| compound | space group | system | theory | remark | result | observed |
|---|---|---|---|---|---|---|
| Ir3RhO8 | Cmmm, no. 65 | In_Ir center (site 2 of 2), site fraction 1/6 | DFT-PBEsol | - | electronic DOS in a window of about ±0.4 eV centered on the Fermi energy 0.489 states/eV per atom | - |
| TiNiSi2 | P4/mmm | Ta substituting for Ti, 1 in 8 | DFT-PBEsol | - | electronic DOS in a window of about ±0.4 eV centered on the Fermi energy 0.504 states/eV per atom | - |
| SnTiPb2O6 | Fm-3m, no. 225 | - | DFT (LDA) | doubtful | hole effective mass (harmonic mean over directions) 1.498 m_e | - |
| antiperovskite InSc3N | Pm-3m, no. 221 | - | DFT (LDA) | - | volume per atom 16.7 Å³ per atom | volume = 17.60 Å³/atom (diffraction) |
| cubic perovskite CdCsF3 | - | Al_Cd center, site fraction 1/7 | DFT (LDA) | - | calculated width of the largest electronic gap close to E_F 3.001 eV; calculated HOMO-LUMO gap 0.000 eV | - |
| ZnCd3MgTe5 | R3m, no. 160 | - | PBEsol+D3(BJ) | doubtful: it includes the strain energy of another functional's geometry | formation energy per atom -0.29 eV/atom | - |
| FeNiB | Ima2 | neutral Ni-on-Fe antisite, 24-atom cell | DFT-PBEsol | - | average outward movement of the atoms coordinating the defect site 0.002 Å; greatest distance moved by any host atom 0.039 Å | - |
| Nb2BP | P63/mmc, no. 194 | (11-20) surface plane, film thickness 6.7 Å | PET-MAD-S 1.6 (machine-learned potential) | - | surface energy σ 3.00 J m-2 | - |
| Al2CuNi | P4/mmm, no. 123 | - | DFT-PBE | doubtful: it includes the strain energy of another functional's geometry | formation energy per atom -0.44 eV/atom | - |
| CoCu | P-6m2 | (11-20) surface, 3.7 Å film | DFT-PBE | - | net magnetization 0.90 μB/atom | - |
| Sn2WNbS8 | Cm, no. 8 | freestanding sheet, 2-layer | PBE+D3(BJ) | - | calculated E_gap 0.00 eV | - |
| GeSi5N8 | I-4, no. 82 | Al_Si center (site 1 of 2), site fraction 1/10 | DFT-PBE | - | substitutional energy 0.95 eV | - |
| AlScYN3 | P3m1, no. 156 | (11-20) surface plane, film thickness 9.5 Å | DFT-r2SCAN | - | electron affinity χ 1.92 eV | - |
| C | Fmmm, no. 69 | - | r²SCAN+rVV10 | - | volume per atom 8.8 Å³ per atom | volume = 8.74 Å³/atom (diffraction) |
| NbTiO4 | - | (100) surface slab, film thickness ca. 10 Å, Miller indices {110} in the underlying tetragonal lattice, S substitution at the outermost O positions | RPBE | - | electronic DOS in a window of about ±0.2 eV centered on the Fermi energy 0.477 states/eV per atom; spin polarization P close to the Fermi level 23.64 %; maximum local spin moment 0.532 Bohr magnetons | - |
| AlIn2P2Sb | P3m1, no. 156 | Sn_In center (site 3 of 4), site fraction 1/12 | DFT-PBEsol | doubtful | M_tot per cell 0.332 Bohr magnetons; maximum local spin moment 0.049 Bohr magnetons | - |
| GeHfO4 | P63mc, no. 186 | - | WC | doubtful: it includes the strain energy of another functional's geometry | formation energy per atom -2.46 eV/atom | - |
| WZ GaAs | - | (11-20) surface plane, film thickness 8.0 Å | DFT-PBEsol | - | mean distance to the closest neighbouring atom 2.437 Å; separation of the film's two opposite outermost atomic planes 6.467 Å; smallest interatomic separation 2.419 Å | - |
| spinel Rh2MgO4 | Fd-3m, no. 227 | neutral V_Mg center, 28-atom supercell, elemental reference states | DFT (LDA) | doubtful: it includes the strain energy of another functional's geometry | formation energy E_f 4.95 eV | - |
| fcc Co | - | (110) surface plane, film thickness 20.0 Å | DFT-PBE | - | surface energy σ 2.45 J m-2 | Co (Fm-3m): mean surface energy = 2.282 J/m² (high temperature, near melting point) |
| In5P3Bi2 | I-4m2, no. 119 | (100) surface plane, film thickness 6.6 Å | revPBE | doubtful: it includes the strain energy of another functional's geometry | surface energy σ 0.32 J m-2 | - |
| Bi3Te2Se | P3m1, no. 156 | neutral V_Bi center (site 3 of 6), cell size N_atoms = 36 | PBE+D4 | - | M_tot per cell 0.911 Bohr magnetons; maximum local spin moment 0.076 Bohr magnetons | - |
| zinc-blende CuCl | F-43m, no. 216 | (110) surface plane, film thickness 5.8 Å | DFT-PBE | doubtful: the cells may differ in a second way, such as a distortion that only some of them made, so their differences needn't come from the stated change | valence band maximum below the vacuum level 5.35 eV | - |
| Sn3N4 | I-43d, no. 220 | - | DFT-PBEsol | - | formation energy per atom 0.23 eV/atom | - |
| beta-MoSi2 | P6222 | (0001) surface, 6.6 Å film | DFT-PBE | - | E_vac − E_F 4.16 eV | MoSi2 (I4/mmm): work function = 4.73 eV |
| Al3P2As | Imm2, no. 44 | (010) surface plane, film thickness 11.7 Å | DFT-PBE | - | valence band maximum below the vacuum level 5.48 eV | - |
| Al4P2AsSb | R3m | - | DFT-r2SCAN | - | volume per atom 23.2 Å³ per atom | - |
| HfSiSe | P4/nmm, no. 129 | (100) surface plane, film thickness 3.6 Å | DFT-r2SCAN | - | valence band maximum below the vacuum level 5.00 eV | - |
| HfSSe | - | Sb_Se center in a sheet, site fraction 1/12 | DFT-PBE | - | E_vac − E_F 5.53 eV | - |
| PbSn3O4 | Pmm2 | sheet, 2 layers | DFT-HSE06 | - | calculated E_gap 1.76 eV | - |
| Nb2As3P | Cm | (010) surface, 6.7 Å film | PET-OMAD-S (machine-learned potential) | - | surface energy σ 1.70 J m-2 | - |
| AlGaN2 | P3m1, no. 156 | - | DFT-PBEsol | - | unit-cell edge length a 3.146 Å; lattice parameter c 5.096 Å | - |